First-principles data

crystal & symmetry & case & theory & result & lab value \\
\hline
Sr$_2$OTe & P4/nmm, tetragonal & at 6 GPa & PBEsol & electron effective mass m* 0.31 m0 & - \\
C$_{10}$H$_2$F$_4$O$_2$S & P$\bar{1}$, triclinic & at 4 GPa & HSE06+D3(BJ) & cell volume per atom 9.9 A^3/atom & C10H2F4O2S (P-1) at ambient pressure: volume 11.88 Å³/atom (120 K, diffraction) \\
MnFe$_5$Co$_2$ & I4/mmm, tetragonal & - & optPBE-vdW & N(E) within ~0.2 eV of E$_F$ 0.912 states/eV per atom; electron spin polarization in an energy window around E$_F$ 29.28 %; largest atomic spin magnetic moment 2.352 μB & - \\
NaSbTe2 & P1 & P1 order with 58% unlike pairs & PET-OMat-S (machine-learned potential) & cell volume per atom 33.5 A^3/atom & - \\